PBEsol predicts that Hg3Ti6N4 (0001) (No. 166) has a surface formation energy of 0.84 J m-2. PBEsol gives YHfN2 (No. 166) a crystallographic density Dx of 9.72 g cm⁻³, an energy relative to the most stable decomposition products of -19 meV per atom and a D(EF) of 0.22 per eV per atom. r2SCAN predicts that Ti5AlGeSi8 (001) (No. 38) (remark: on the Si side of (001), next to Si and Ti) has an energy barrier for N2 dissociation from the molecularly adsorbed state (r²SCAN) of 1.62 eV, a r2SCAN activation energy for N2 dissociation from the gas phase of 1.21 eV, a r2SCAN dissociative adsorption energy of N2 (adjacent fragments) of -2.42 eV and a TS energy for N2 bond scission calculated with the r2SCAN meta-GGA of 1.160 eV. r2SCAN+rVV10 predicts that LiMgInTeO6 (No. 33) has an enthalpy of formation of -1.93 eV per atom. In the lab, La2O3 (Ia-3) shows a volume of 18.62 Å³/atom (diffraction). r2SCAN gives La2O3 (No. 186) an average volume per atom of 16.5 Å3/atom. r2SCAN gives Ga3AlO6 (R-3) a crystallographic density Dx of 5.90 g cm⁻³, an energy relative to the most stable decomposition products of 21 meV per atom and a cohesion energy of 5.29 eV per atom. GLLB-SC gives Cs2PdTe2 (No. 59) a calculated Eg,dir − Eg (GLLB-SC) of 0.62 eV. HSE06 gives CsRb2Ag3Sb2 (No. 166) a calculated minimum direct band gap of 1.86 eV and a calculated band gap including spin-orbit coupling of 1.64 eV. r2SCAN+rVV10 gives As4S4 (11-1) (No. 15) a surface formation energy of 0.16 J m-2. r2SCAN predicts that the (10-2) surface of ZnGaAl2SiN5 (P21) has a surface formation energy of 2.07 J m-2. r2SCAN predicts that Ba3AlO5 (I4/mcm) has a calculated energy gap of 0.00 eV. HSE06 predicts that LuIn3O6 (No. 206) has an average volume per atom of 13.3 Å3/atom.